DFT results

When Mn₂FeZnN (manganese iron zinc nitride) [P4/mmm] is calculated with r²SCAN, the mass density is 6.85 g/cm3, the cohesive energy Ec is 3.75 eV/atom and the Fermi-level density of states is 0.26 per eV per atom.

Experimentally, SnSe (Pnma) has a formation enthalpy of -88.7 kJ/mol (298.15 K). When SnSe (tin selenide) [R3m] is calculated with r2SCAN+rVV10, the formation energy is -0.44 eV/atom.

When intermetallic LaCeBi [I4/mmm] is calculated with r²SCAN, the net spin moment is 0.41 Bohr magnetons per atom.

When intermetallic LuPdCuIn [P4/nmm] is calculated with r²SCAN, the formation energy is -0.59 eV/atom.

When Lu₃O₄Cl [P4/mmm] is calculated with HSE06, the calculated direct band gap is 3.11 eV and the mass density is 8.02 g/cm3.

When Co2RhCl6 [Pnnm] is calculated with r2SCAN+rVV10, the maximum local magnetic moment is 2.51 μB, the magnetization is 0.00 T and the energy advantage of parallel spin alignment over the best alternative arrangement is -17 meV per magnetic atom.

When Pa₂Mo₂O₁₁ (protactinium molybdenum oxide) [Cmm2] is calculated with r²SCAN, the net spin moment is 0.00 Bohr magnetons per atom.

When KCoFeO₄ (potassium cobalt iron oxide) [Cc] is calculated with r²SCAN, the calculated direct band gap is 0.97 eV.

Experiment gives EuH2 (Pnma) a band gap of 1.85 eV (optical absorption). When EuH₂ (europium hydride) [Pnma] is calculated with HSE06, the HSE06 band gap is 1.74 eV.

We ran PBE on intermetallic Y₃UOs₄ [Im3̄m] and found that its formation energy is -0.08 eV/atom.

We ran r2SCAN+rVV10 on MgMnO₂(OH)₂ [P2₁/c] and found that its formation energy is -1.96 eV/atom.

We ran r²SCAN on Li₂Mg₃Mn₂N₄ (lithium magnesium manganese nitride) [Pmm2] and found that its mass density is 3.32 g/cm3, its energy above the convex hull of competing phases is 148 meV/atom and its cohesive energy Ec is 3.68 eV/atom.

When Pt₃O₄ (platinum oxide) [Pm3̄n] is calculated with r²SCAN, the modulus of rigidity is 62 GPa and the elastic modulus (E) is 171 GPa.

When IrTeI [P3m1] is calculated with r2SCAN+D4, the mass density is 8.77 g/cm3 and the energy above the convex hull of competing phases is 57 meV/atom.

When RbBiTi2O6 [R3m] is calculated with r2SCAN+rVV10, the volume per atom is 12.7 Å³/atom.

We ran HSE06 on Na₄SiO₄ [P1̄] and found that its calculated direct band gap is 5.13 eV.

We ran HSE06 on Pb₂Th₃O₈ (lead thorium oxide) [I4/mmm] and found that its calculated direct band gap is 3.65 eV.

We ran r²SCAN on KW(PO₄)₂ [C2/m] and found that its bulk modulus B0 is 37 GPa.

We ran r²SCAN on LiAg₃SeS [P6̄m2] and found that its volume per atom is 22.1 Å³/atom.

When orthorhombic CuGeO₃ [Pmma] is calculated with rev-vdW-DF2, the net spin moment is 0.00 Bohr magnetons per atom.

We ran r²SCAN on Cr3IrN [Pm-3m] and found that its mass density is 10.31 g/cm3, its energy above the convex hull of competing phases is 94 meV/atom, its cohesive energy Ec is 4.83 eV/atom and its Fermi-level density of states is 0.59 per eV per atom.

When ScIr3B2 [P-62m] is calculated with PBE, the volume per atom is 13.3 Å³/atom.

When CrBeB [Cmcm] is calculated with r²SCAN, the mass density is 4.66 g/cm3, the energy above the convex hull of competing phases is 81 meV/atom, the cohesive energy Ec is 4.72 eV/atom and the Fermi-level density of states is 0.31 per eV per atom.

When cubic K₂SnBr₆ is calculated with HSE06, the calculated band gap is 2.11 eV.

When Na₃Au(N₃)₂ [P3̄m1] is calculated with r2SCAN+rVV10, the formation energy is -0.13 eV/atom.

When RaYCuSe₃ (radium yttrium copper selenide) [Cmcm] is calculated with r²SCAN, the volume per atom is 26.8 Å³/atom.

We ran HSE06 on NaSnSb (sodium tin antimonide) [P6₃mc] and found that its calculated band gap is 0.21 eV.

We ran r2SCAN+rVV10 on CsCdSb (cesium cadmium antimonide) [Cmcm] and found that its net spin moment is 0.00 Bohr magnetons per atom.

We ran r²SCAN on Ru3B2 [P63/mmc] and found that its formation energy is -0.06 eV/atom.

We ran r²SCAN on Sr₂NbMoO₆ (strontium niobium molybdenum oxide) [P4/mbm] and found that its volume per atom is 12.9 Å³/atom.

We ran r²SCAN on Zr₅NiSb₃ (zirconium nickel antimonide) [P6₃/mcm] and found that its mass density is 7.86 g/cm3, its cohesive energy Ec is 5.32 eV/atom and its Fermi-level density of states is 0.68 per eV per atom.

We ran PBE on Ta3BAs2 [P63/mmc] and found that its formation energy is -0.64 eV/atom.